{"formula": "rock salt AlN with Lu on 8.33% of the cation sites", "case": "stress-free, one quasi-random Al44Lu4N48 cell", "xc": "r2SCAN+rVV10", "remark": "not checked against measurements", "a-axis lattice constant [Å]": 4.113}
{"formula": "GdScO3 (perovskite)", "case": "(001) epilayer with -1% biaxial strain, sp. gr. P21/m, pseudocubic a ≤ b", "xc": "GGA-PBEsol", "remark": "not checked against measurements", "a-axis lattice constant [Å]": 3.900, "b-axis length [Å]": 3.900, "cell length c [Å]": 3.976, "unit-cell volume per formula unit (V/Z) [Å³]": 60.39, "mean metal–anion–metal bridging angle between octahedra [degrees]": 141.1, "maximum absolute deviation of the lattice angles α, β, γ from 90° [degrees]": 2.9}
{"formula": "TiO2 in the anatase structure with Ti-site substitution of 1 Si per 8 f.u.", "case": "(001) epilayer, biaxial strain +2%, SG P-42m, parent anatase axes, a ≤ b", "xc": "r2SCAN+rVV10", "remark": "not checked against measurements", "a-axis lattice constant [Å]": 3.806, "b-axis length [Å]": 3.806, "cell length c [Å]": 9.219, "unit-cell volume per formula unit (V/Z) [Å³]": 33.38}
{"formula": "PtAg3 intermetallic", "sg": "Pm-3m, #221", "xc": "r²SCAN", "cell parameter a [Å]": 4.0523}
{"formula": "(Al, F) co-doped rutile TiO2 with 1 Al replacing Ti and 1 F replacing O in 8 formula units", "case": "most energetically favorable configuration examined, (001) film with -2% biaxial misfit strain, symmetry Cm, ideal rutile parent-cell axes a ≤ b", "xc": "GGA-PBEsol", "remark": "not checked against measurements", "a-axis lattice constant [Å]": 4.491, "b-axis length [Å]": 4.491, "cell length c [Å]": 2.976, "unit-cell volume per formula unit (V/Z) [Å³]": 30.01, "maximum absolute deviation of the lattice angles α, β, γ from 90° [degrees]": 1.0}
{"formula": "Zr5Ir3 intermetallic", "sg": "P63/mcm, #193", "xc": "r²SCAN", "cell parameter a [Å]": 8.037, "unit cell dimension c [Å]": 5.526}
{"formula": "B-substituted wurtzite AlN (4.17% cation-site substitution)", "case": "zero external stress, random alloy modelled by one Al46B2N48 SQS", "xc": "r2SCAN+rVV10", "remark": "not checked against measurements", "a-axis lattice constant [Å]": 3.082, "c-axis length [Å]": 4.940}
{"formula": "wurtzite GaN:Mg (12.5% of cation sites) with compensating N vacancies (4.17% of N sites)", "case": "zero external stress, random alloy modelled by one Ga42Mg6N46 SQS", "xc": "r²SCAN", "remark": "not checked against measurements", "a-axis lattice constant [Å]": 3.218, "c-axis length [Å]": 5.216}
{"formula": "LuNiSn", "sg": "Pnma", "case": "axes b < a < c", "xc": "r²SCAN", "cell parameter a [Å]": 6.929, "cell length b [Å]": 4.390, "unit cell dimension c [Å]": 7.570, "measured": "c = 7.601 Å (polycrystal, Debye-Scherrer X-ray diffraction, on the paper's own axes)"}
{"formula": "Mg/W co-substituted wurtzite GaN with cation-site fractions of 6.25% Mg and 2.08% W", "case": "zero external stress, random alloy modelled by one Ga44Mg3WN48 SQS", "xc": "HSE", "remark": "not checked against measurements", "a-axis lattice constant [Å]": 3.203, "c-axis length [Å]": 5.189}
{"formula": "random wurtzite Al0.833In0.167N alloy", "xc": "r²SCAN", "lattice parameter (a) [Å]": 3.176, "lattice constant c [Å]": 5.112, "mean d(Al-N) [Å]": 1.904, "mean d(In-N) [Å]": 2.117}
{"formula": "perovskite SrTiO3 with 1 Zn for Ti and 2 La for Sr in 8 formula units", "case": "lowest arrangement found, stress-free, space group P1, pseudocubic axes a ≤ b ≤ c", "xc": "r2SCAN+rVV10", "remark": "not checked against measurements", "a-axis lattice constant [Å]": 3.899, "b-axis length [Å]": 3.901, "cell length c [Å]": 3.927, "unit-cell volume per formula unit (V/Z) [Å³]": 59.73, "mean metal–anion–metal bridging angle between octahedra [degrees]": 166.9, "maximum absolute deviation of the lattice angles α, β, γ from 90° [degrees]": 0.2}
{"formula": "180° polarization domain wall on (10-10) in wurtzite-structure Al0.667Mg0.167Ti0.167N", "case": "IDB*-type inversion domain wall (zigzag), one random occupation of a 216-site cell", "xc": "r2SCAN+rVV10", "a_single-domain [Å]": 3.189, "cell length c (monodomain) [Å]": 4.987}
{"formula": "B19 WIr", "xc": "r²SCAN", "cell parameter a [Å]": 4.457, "cell length b [Å]": 2.7667, "unit cell dimension c [Å]": 4.8272, "measured": "a = 4.452, b = 2.76, c = 4.811 Å (diffraction, on the paper's own axes)"}
{"formula": "Sc-doped wurtzite GaN with Sc on 50% of cation sites, filling adjacent (0001) planes one after another", "case": "σ = 0, Ga24Sc24N48 supercell", "xc": "GGA-PBEsol", "a-axis lattice constant [Å]": 3.333, "c-axis length [Å]": 5.300}
{"formula": "Sr/Hf co-substituted wurtzite AlN with cation-site fractions of 8.33% Sr and 8.33% Hf", "case": "zero external stress, random alloy modelled by one Al40Sr4Hf4N48 SQS", "xc": "HSE", "remark": "not checked against measurements", "a-axis lattice constant [Å]": 3.218, "c-axis length [Å]": 5.084}
{"formula": "cation–anion codoped Pca2₁ ZrO2 (Ta on 3.12% of cation sites, N on 1.56% of anion sites)", "case": "zero external stress, random alloy modelled by one Zr31TaO63N SQS", "xc": "GGA-PBEsol", "remark": "not checked against measurements", "a-axis lattice constant [Å]": 5.254, "b-axis lattice constant [Å]": 5.045, "c-axis length [Å]": 5.069}
{"formula": "niobium nickel boride NbNiB2", "sg": "Pnma, #62", "case": "short axis b, intermediate axis a, long axis c", "xc": "r²SCAN", "cell parameter a [Å]": 5.997, "cell length b [Å]": 3.125, "unit cell dimension c [Å]": 8.158}
{"formula": "perovskite cell of 8 BaTiO3 units with 5 of its titanium atoms replaced by zirconium", "case": "1 SQS cell, unstressed, sp. gr. Pm, a_pc ≤ b_pc ≤ c_pc", "xc": "DFT-LDA", "remark": "not checked against measurements; functionals give different space groups", "a-axis lattice constant [Å]": 4.069, "b-axis length [Å]": 4.084, "cell length c [Å]": 4.085, "unit-cell volume per formula unit (V/Z) [Å³]": 67.88, "mean metal–anion–metal bridging angle between octahedra [degrees]": 172.0, "maximum absolute deviation of the lattice angles α, β, γ from 90° [degrees]": 0.1}
{"formula": "cubic zinc-blende GaN with 4.17% of the cations substituted by Ca and 2.08% by Nb", "case": "zero external stress, random alloy modelled by one Ga45Ca2NbN48 SQS", "xc": "GGA-PBEsol", "remark": "not checked against measurements", "a-axis lattice constant [Å]": 4.535}
{"formula": "rock salt Al0.75Sc0.25N with P on 8.33% of the anion sites", "case": "stress-free, one quasi-random Al36Sc12P4N44 cell", "xc": "r2SCAN+rVV10", "remark": "not checked against measurements", "a-axis lattice constant [Å]": 4.296}
{"formula": "ZrO2:Fe (Pca2₁, 6.25% cation-site substitution, 1.56% of O sites vacant for charge balance)", "case": "zero external stress, random alloy modelled by one Zr30Fe2O63 SQS", "xc": "DFT-LDA", "remark": "not checked against measurements", "a-axis lattice constant [Å]": 5.198, "b-axis lattice constant [Å]": 5.003, "c-axis length [Å]": 5.030}
{"formula": "cubic zinc-blende GaN with 25% of the cations substituted by Ca and 12.5% by Ta", "case": "zero external stress, random alloy modelled by one Ga30Ca12Ta6N48 SQS", "xc": "r²SCAN", "remark": "not checked against measurements", "a-axis lattice constant [Å]": 4.725}
{"formula": "perovskite cell of 8 CaTiO3 units with 5 of its titanium atoms replaced by tin", "case": "stress-free P1 structure, one SQS configuration, axes of the pseudocubic cell with a ≤ b ≤ c", "xc": "GGA-PBEsol", "remark": "not checked against measurements", "a-axis lattice constant [Å]": 3.891, "b-axis length [Å]": 3.901, "cell length c [Å]": 3.908, "unit-cell volume per formula unit (V/Z) [Å³]": 59.30, "mean metal–anion–metal bridging angle between octahedra [degrees]": 148.1, "maximum absolute deviation of the lattice angles α, β, γ from 90° [degrees]": 1.7}
{"formula": "(Ca, Si)-codoped AlN in the rocksalt structure (12.5% and 12.5% of cation sites, respectively)", "case": "zero external stress, random alloy modelled by one Al36Ca6Si6N48 SQS", "xc": "DFT-LDA", "remark": "not checked against measurements", "a-axis lattice constant [Å]": 4.109}
{"formula": "NbGa3 intermetallic", "sg": "I4/mmm, #139", "xc": "r²SCAN", "cell parameter a [Å]": 3.791, "unit cell dimension c [Å]": 8.721, "measured": "a = 3.793, c = 8.705 Å (293 K, X-ray diffraction)"}
{"formula": "HfO2:Y (Pca2₁, 6.25% cation-site substitution, 1.56% of O sites vacant for charge balance)", "case": "(001) film, biaxial strain ε = 0%, one quasi-random cation arrangement in a Hf30Y2O63 cell", "xc": "r²SCAN", "remark": "not checked against measurements", "a-axis lattice constant [Å]": 5.261, "b-axis lattice constant [Å]": 5.046, "c-axis length [Å]": 5.089}
{"formula": "polar orthorhombic (Pca21) ZrO2", "case": "(011) film at -3% biaxial strain", "xc": "DFT-LDA", "remark": "not checked against measurements", "a-axis lattice constant [Å]": 5.057, "b-axis lattice constant [Å]": 5.034, "c-axis length [Å]": 5.024}
{"formula": "rocksalt (RS) Al0.67Sc0.33N supercell with substitutional doping of 8.33 Be per 100 cations and 8.33 O per 100 anions", "case": "zero external stress, random alloy modelled by one Al28Sc16Be4N44O4 SQS", "xc": "GGA-PBEsol", "remark": "not checked against measurements", "a-axis lattice constant [Å]": 4.207}
{"formula": "Zn/Hf co-substituted wurtzite GaN with cation-site fractions of 8.33% Zn and 8.33% Hf", "case": "zero external stress, random alloy modelled by one Ga40Zn4Hf4N48 SQS", "xc": "HSE", "remark": "not checked against measurements", "a-axis lattice constant [Å]": 3.230, "c-axis length [Å]": 5.196}
{"formula": "layered hexagonal (held flat) AlN with Mg on 4.17% of the cation sites and Si on 4.17% of the cation sites", "case": "stress-free, one quasi-random Al44Mg2Si2N48 cell", "xc": "DFT-LDA", "remark": "not checked against measurements", "a-axis lattice constant [Å]": 3.279, "c-axis length [Å]": 4.104}
{"formula": "perovskite SrTiO3 with 2 Sn for Ti in 8 formula units", "case": "one quasi-random cell, stress-free, space group Cmc21, pseudocubic axes a ≤ b ≤ c", "xc": "r2SCAN+rVV10", "remark": "not checked against measurements; its symmetry isn't settled", "a-axis lattice constant [Å]": 3.932, "b-axis length [Å]": 3.935, "cell length c [Å]": 3.935, "unit-cell volume per formula unit (V/Z) [Å³]": 60.87, "mean metal–anion–metal bridging angle between octahedra [degrees]": 168.2, "maximum absolute deviation of the lattice angles α, β, γ from 90° [degrees]": 0.2}